DFT results

* ordered In0.8Ga0.2P0.4Sb0.6 (R3m), +1.6% uniaxial strain parallel to [0001]: PBE average volume per atom 31.3 Å^3/atom
* NbMoN2 (P-6m2), ε_biax = +2% in the (0001) plane: PBEsol average volume per atom 10.4 Å^3/atom
* LaFePtGe2 (I-4m2): MACE-MPA-0 (machine-learned potential) average volume per atom 18.8 Å^3/atom
* FePdB2 (Amm2), +2.4% biaxial strain in the (001) plane: PBE average volume per atom 9.5 Å^3/atom
* lithium bromide (P63/mmc), ε_biax = -3% in the (10-10) plane: PET-OMAD-S+D3(BJ) (machine-learned potential) average volume per atom 17.8 Å^3/atom [expt.: unstrained LiBr (Fm-3m): volume 20.81 Å³/atom (diffraction)]
* cubic K2Sn2O3, ε_biax = -0.8% in the (111) plane: PBEsol average volume per atom 20.3 Å^3/atom [expt.: unstrained K2Sn2O3 (R-3m): volume 21.28 Å³/atom (diffraction)]
* LiLaZrTiO6 (P2/m): PBE+U average volume per atom 12.7 Å^3/atom
* Hf3TiO8 (P-4m2): MACE-MPA-0+D3(BJ) (machine-learned potential) average volume per atom 10.7 Å^3/atom
* Ba2BiNbO6 (P4/mmm), under 5 GPa pressure: PBEsol average volume per atom 15.0 Å^3/atom
* Ge7Si9 (P3m1): PET-MAD-S 1.6 (machine-learned potential) average volume per atom 21.3 Å^3/atom
* ordered ZnSe0.5S0.25Te0.25 (Pm), ε_biax = +1.5% in the (010) plane: Stillinger-Weber (force field) average volume per atom 24.0 Å^3/atom
* Al3Fe (Pm-3m): PBE (remark: doubtful) average volume per atom 13.7 Å^3/atom
* NiAl7 (I4/mmm): r2SCAN average volume per atom 14.8 Å^3/atom
* lanthanum yttriate (P3m1), under 7.5 GPa pressure: PBEsol average volume per atom 13.9 Å^3/atom
* ZrZn3 (I4/mmm): r2SCAN average volume per atom 16.3 Å^3/atom
* HMnO2 (Pmn21): SevenNet-0 (machine-learned potential) (remark: not the ground state) average volume per atom 8.9 Å^3/atom [expt.: HMnO2 (Pnma): volume 8.72 Å³/atom (diffraction)]
* SrMgVO4 (I4mm): MACE-MPA-0 (machine-learned potential) average volume per atom 12.6 Å^3/atom
* SrCaTiZrO6 (F-43m): rigid-ion Morse (force field) average volume per atom 12.9 Å^3/atom
* ordered ZnS0.5Se0.5 (P3m1), ordering with P3m1 symmetry, 38% of pairs unlike: PET-OMat-S (machine-learned potential) average volume per atom 21.9 Å^3/atom
* MnFe3 (Pm-3m), ε_biax = +0.5% in the (001) plane: PBEsol (remark: doubtful) average volume per atom 10.0 Å^3/atom
* ordered Sn0.75Ge0.25O2 (Cmmm): PET-MAD-S 1.6 (machine-learned potential) average volume per atom 11.4 Å^3/atom
* PdPtGeSi (Pm): PET-MAD-S 1.6 (machine-learned potential) average volume per atom 15.6 Å^3/atom
* CuBiO2 (P3m1): MACE-MPA-0 (machine-learned potential) average volume per atom 16.4 Å^3/atom
* MgCePd (P-62m): PET-OMat-S (machine-learned potential) average volume per atom 23.0 Å^3/atom [expt.: volume 23.25 Å³/atom (diffraction)]
* low kalsilite (KAlSiO4): PET-OMat-S (machine-learned potential) average volume per atom 15.0 Å^3/atom [expt.: volume 14.35 Å³/atom (diffraction)]
* WPbO4 (Pnna): r2SCAN average volume per atom 14.1 Å^3/atom [expt.: WPbO4 (I41/a): volume 14.91 Å³/atom (1 K, diffraction)]
* ordered CdSe0.8Te0.2 (Imm2): PBEsol average volume per atom 29.3 Å^3/atom
* Y2GeSiO7 (Pm), +1% biaxial strain in the (001) plane: MACE-MPA-0 (machine-learned potential) average volume per atom 14.0 Å^3/atom
* HfSSe (P21/m), -1.6% uniaxial strain along [001]: LDA average volume per atom 21.9 Å^3/atom
* Ag2CoAl (P4/mmm), under 6 GPa pressure: rev-vdW-DF2 average volume per atom 14.3 Å^3/atom
* ordered Si0.5Ge0.5 (Pmna), ε_biax = -3% in the (001) plane: PET-MAD-S 1.6 (machine-learned potential) average volume per atom 20.7 Å^3/atom
* NbAl2 (I4/mmm), at 6 GPa: PBE average volume per atom 15.8 Å^3/atom